{"formula": "MgMn6Sn6", "sg": "P6/mmm, #191", "xc": "DFT (r2SCAN)", "bulk modulus K [GPa]": 63}
{"formula": "stannic sulfide", "sg": "R-3m, #166", "xc": "r2SCAN+rVV10", "bulk modulus K [GPa]": 36, "observed": "SnS2 (berndtite, P-3m1): bulk modulus 29 GPa (single crystal, isothermal, linear P-V fit to 5 GPa, static compression)"}
{"formula": "orthorhombic calcium hafnium oxide", "sg": "Pnma, #62", "xc": "DFT (r2SCAN)", "bulk modulus K [GPa]": 170}
{"formula": "KNaNbOF5", "sg": "P4/nmm, #129", "xc": "DFT (r2SCAN)", "bulk modulus K [GPa]": 35}
{"formula": "ScHf2NbCo8", "sg": "R3m", "xc": "DFT (r2SCAN)", "bulk modulus K [GPa]": 178}
{"formula": "Hf3AsN", "sg": "Cmcm, #63", "xc": "DFT (r2SCAN)", "bulk modulus K [GPa]": 183}
{"formula": "Mg2NbN2", "sg": "P-3m1, #164", "xc": "r2SCAN+rVV10", "bulk modulus K [GPa]": 134}
{"formula": "silver gallium ditelluride", "sg": "I-42d, #122", "xc": "r2SCAN+rVV10", "bulk modulus K [GPa]": 49, "observed": "bulk modulus 41.2 GPa (by x-ray diffraction under pressure, on a powder)"}
{"formula": "LaRuSi", "sg": "P4/nmm, #129", "xc": "r2SCAN+rVV10", "bulk modulus K [GPa]": 77}
{"formula": "Ca2Al2Sn2O9", "sg": "Pbcn, #60", "xc": "DFT (r2SCAN)", "bulk modulus K [GPa]": 133}
{"formula": "Cu2GeTe2S", "sg": "Imm2, #44", "xc": "DFT (r2SCAN)", "bulk modulus K [GPa]": 61}
{"formula": "CoNiGa2", "sg": "P4/mmm, #123", "xc": "DFT (r2SCAN)", "bulk modulus K [GPa]": 179}
{"formula": "La4O4SeS2", "sg": "Amm2, #38", "xc": "DFT (r2SCAN)", "bulk modulus K [GPa]": 84}
{"formula": "Cu2BeGeTe4", "sg": "I-4", "xc": "r2SCAN+rVV10", "bulk modulus K [GPa]": 60}
{"formula": "CaNiP2O7", "sg": "P-1, #2", "xc": "r2SCAN+U", "bulk modulus K [GPa]": 87}
{"formula": "Na3Mn4Te6", "sg": "C2/m, #12", "xc": "DFT (r2SCAN)", "bulk modulus K [GPa]": 19}